DFT results

Compound, Theory, Largest site-resolved magnetic moment [μ_B], μ_0M_s [T], Magnitude of the spin polarization at the Fermi level [%], Energy advantage of parallel spin alignment over the best alternative arrangement [meV per magnetic atom], observed
Th3P4-type U3As4, r2SCAN, 2.03, 0.44, 100, 27, "ordered moment = 1.85 μB (single crystal, for U, 4 K, magnetisation along the [111] easy axis), net moment = 0.793 μB/atom (at 4 K, from the magnetisation, on a single crystal)"